Calculated properties

With HSE06+D3, we obtain for TiSe2Br2 (C2/m) a calculated min. direct gap of 1.805 eV.

Calculations on TaLaN2S (P4mm) with vdW-DF-cx yield a calculated min. direct gap of 0.886 eV.

With PBEsol+U, we obtain for LiScO2 (R-3m) a calculated min. direct gap of 3.774 eV.

As measured, N2 (Pa-3) has an optical gap of 8.5 eV (film, 6 K, VUV absorption). With TASK, we obtain for gamma-N a calculated min. direct gap of 8.471 eV.

Calculations on AlScBi2O6 (R-3) with TPSSh yield a calculated min. direct gap of 3.472 eV.

With DFT-PBEsol, we obtain for defect chalcopyrite CdGa2Te4 (I-4) a calculated min. direct gap of 1.127 eV.

With DFT-HSE06, we obtain for ThAgLiRb2O4 (Cm) a calculated min. direct gap of 4.107 eV.

With DFT-HSE06, we obtain for Pb2CdMgP4 (I-4) a calculated min. direct gap of 0.636 eV.